When Al5Ti3 (Pmmm) (uniaxial strain ε = -2% along [100]) is calculated with EAM (force field), the volume is 16.6 Å³ per atom. When NaHF2 (R-3m) is measured, the volume is 11.98 Å³/atom (diffraction). When NaHF2 (sodium hydrogen difluoride) (R-3m) is calculated with SevenNet-0 (machine-learned potential), the volume is 12.3 Å³ per atom. We ran DFT-PBEsol on VTaS5 (Pm) (external pressure of 3 GPa) and found that its volume is 18.9 Å³ per atom. When ordered K0.5Na0.5I (R-3m) ((0001) in-plane biaxial strain of -3%) is calculated with DFT (r2SCAN), the volume is 37.4 Å³ per atom. In experiments on V2O5 (Pmmn), the volume is 12.80 Å³/atom (292 K, diffraction). We ran DFT (r2SCAN) on V2O5 (vanadium(V) oxide) (Cm) and found that its volume is 12.1 Å³ per atom. We ran DFT-PBEsol on Al3ScO6 (P-3m1) ((0001) in-plane biaxial strain of -3%) and found that its volume is 9.4 Å³ per atom. We ran DFT (r2SCAN) on ordered In0.5Sc0.5N (P3m1) and found that its volume is 15.0 Å³ per atom. When AgTi2 (I4/mmm) is calculated with DFT-PBEsol, the volume is 16.6 Å³ per atom. When Ga3AlO6 (Cm) (-1.5% biaxial strain in the (001) plane) is calculated with PET-OMat-S (machine-learned potential), the volume is 10.4 Å³ per atom. We ran PBE+U on Fe6Mg2Ca2O13 (Pm) and found that its volume is 12.3 Å³ per atom. When SnTaS2Te2 (P-6m2) is calculated with PBE+D3(BJ), the volume is 23.3 Å³ per atom. We ran DFT-PBEsol on Co3Mg2O5 (I-4m2) and found that its volume is 11.1 Å³ per atom. We ran SevenNet-0+D3(BJ) (machine-learned potential) on VBiC2 (P6_3mc) ((0001) in-plane biaxial strain of +1.2%) (remark: doubtful: it relaxed to a cell whose proportions differ from the given one's by over 8%) and found that its volume is 14.8 Å³ per atom. We ran DFT (LDA) on HfZrSi2O8 (I-4m2) (+1.5% biaxial strain in the (001) plane) and found that its volume is 10.8 Å³ per atom. When NiPd3Pt4Si8 (Pm) ((001) in-plane biaxial strain of +3%) is calculated with MACE-MPA-0 (machine-learned potential), the volume is 15.2 Å³ per atom. When ordered In0.75Ga0.25 (Cmmm) (external pressure of 4 GPa) is calculated with DFT (r2SCAN), the volume is 22.5 Å³ per atom. We ran PBE+D3(BJ) on Mo3WS4Se4 (Pm) and found that its volume is 18.6 Å³ per atom. When unstrained SiC (P3m1) is measured, the volume is 10.35 Å³/atom (diffraction). We ran DFT-PBEsol on 14H-SiC (P3m1) (-1.2% biaxial strain in the (0001) plane) and found that its volume is 10.2 Å³ per atom. We ran SevenNet-l3i5 (machine-learned potential) on ordered Hg0.5Mg0.5Se (P3m1) (P3m1 chemical order, 12% hetero-pairs) and found that its volume is 29.0 Å³ per atom. When CuCo (Pmm2) is calculated with EAM (force field), the volume is 11.5 Å³ per atom. When TaInO2 (R-3m) is calculated with DFT-PBE (remark: doubtful: it relaxed to a cell whose proportions differ from the given one's by over 8%), the volume is 17.6 Å³ per atom. When ordered Mg0.2Zn0.8O (R3m) ((0001) in-plane biaxial strain of +3%) is calculated with rigid-ion Morse (force field), the volume is 12.1 Å³ per atom. We ran DFT-PBE on Ni5Ga2P (Pbam) and found that its volume is 11.7 Å³ per atom. When Al2Ga2In3P7 (R3m) ((10-10) in-plane biaxial strain of -1.2%) is calculated with PET-OMat-S (machine-learned potential), the volume is 22.8 Å³ per atom. Measurements on unstrained NiGe (Pnma) find a volume of 13.40 Å³/atom (diffraction). When orthorhombic NiGe (Pnma) (-1% biaxial strain in the (010) plane) is calculated with PET-OMAD-S (machine-learned potential), the volume is 13.0 Å³ per atom. In the lab, RhMn (Pm-3m) shows a volume of 14.20 Å³/atom (diffraction). When RhMn (Pm-3m) is calculated with DFT-PBEsol, the volume is 13.3 Å³ per atom. When InBAsSb (R3m) (external pressure of 2 GPa) is calculated with DFT-PBEsol, the volume is 20.2 Å³ per atom. When LuTlS2 (R-3m) is calculated with DFT-PBE, the volume is 25.5 Å³ per atom. When Ni2Y2SiTe (R3m) ((0001) in-plane biaxial strain of -3%) is calculated with DFT (LDA), the volume is 18.4 Å³ per atom. When CaZnO2 (P3m1) is calculated with MACE-MPA-0 (machine-learned potential), the volume is 15.2 Å³ per atom. In experiments on Mn2Y2O7 (Fd-3m), the volume is 11.03 Å³/atom (diffraction). When pyrochlore Mn2Y2O7 is calculated with DFT-PBEsol, the volume is 10.9 Å³ per atom. We ran DFT-PBEsol on HfTa2NbC4 (Cm) and found that its volume is 11.2 Å³ per atom.